Cs2PbO3 (Cmc21) / HSE06 hybrid DFT / computed min. direct gap: 2.956 eV
GaAl5Sb6 (#156) / TASK / computed min. direct gap: 1.433 eV
ordered Cs0.5K0.5Se0.5S0.5 (#156) / PBE0 / computed min. direct gap: 3.071 eV
ordered BBr0.5I2.5 (#6), under 8 GPa pressure / HSE06+D3 / computed min. direct gap: 2.588 eV
Pb3Sn2Se2Te3 (#44) / TPSSh / computed min. direct gap: 0.458 eV
MgHg2Zn3S6 (#156), under 1 GPa pressure / evGW0@r²SCAN / computed min. direct gap: 1.981 eV
K4H3F (#139), under 3 GPa pressure / HISS / computed min. direct gap: 5.378 eV
SrMg2N2 (P-3m1), +2% biaxial strain in the (0001) plane, other dimensions held / AM05 / computed min. direct gap: 1.605 eV
TiGe2C3 (#186) / TASK / computed min. direct gap: 2.205 eV
ordered Cu2HgSi0.5Ge0.5S4 (#6), ε_[100] = -0.5%, uniaxial / r²SCAN+SOC / computed min. direct gap: 0.557 eV
MgLa2TiO6 (#148) / SOGGA / computed min. direct gap: 3.331 eV
N (Immm) / DFT-LDA (remark: doubtful: it relaxed to a cell whose proportions differ from the given one's by over 8%) / computed min. direct gap: 6.895 eV; vs observed: N2 (Pa-3): optical gap = 8.5 eV (film, 6 K, VUV absorption)
ScSCl (#187) / HSE06+D3 / computed min. direct gap: 2.513 eV
Cu2CdTiS4 (#121) / DD-RSH-CAM+SOC / computed min. direct gap: 2.413 eV
ZnAl2Se4 (#111) / HISS / computed min. direct gap: 3.618 eV; vs observed: ZnAl2Se4 (I-4): band gap = 3.52 eV (13 K, optical energy gap)
CN (#58), (010) in-plane biaxial strain of -3% / HSE06 hybrid DFT / computed min. direct gap: 6.515 eV / strain energy per atom: 38.69 meV atom⁻¹ / direction-averaged in-plane stress σip (positive for tension): -35.39 GPa
NaCl-type MgTe / PBEsol+SOC / computed min. direct gap: 1.833 eV; vs observed: MgTe (zincblende, F-43m): band gap = 3.4 eV (direct, low temperature)
ordered ZnS0.75Se0.25 (#115), under 16 GPa pressure / HSE06 hybrid DFT / computed min. direct gap: 3.604 eV
cubic CaZrF6, (001) in-plane biaxial strain of +0.8% / rMS-RPBEl / computed min. direct gap: 7.170 eV
RbRhSe2 (R3m) / DD-r²SCANH / computed min. direct gap: 1.785 eV
calcite (CaCO3), (10-10) in-plane biaxial strain of +0.75% / evGW0@r²SCAN / computed min. direct gap: 8.743 eV
RbKLiTiOF5 (#44) / HSE06 hybrid DFT / computed min. direct gap: 6.131 eV
SnH4 (#15), under 1 GPa pressure / r²SCAN+D3(BJ)-ATM / computed min. direct gap: 5.272 eV
BaTaNbO6 (#8), ε_[001] = -0.75%, uniaxial / r2SCAN meta-GGA / computed min. direct gap: 4.189 eV